Calculated properties

As measured, HgIBr (alloy, Cmc21) has a band gap of 2.7 eV (approximate absorption edge from UV-vis diffuse reflectance). According to HSE06, mercury(II) bromide iodide (HgIBr) in Cmc2$_{1}$, orthorhombic has a theoretical smallest direct gap of 2.90 eV.

At the HSE06 level, Ga2 Mg1 O6 Sn1 in R3, rhombohedral shows a theoretical smallest direct gap of 4.59 eV, a crystallographic density D$_{x}$ of 6.07 g/cc and a signed distance to the hull of all other phases (positive above) of 65 meV atom⁻¹.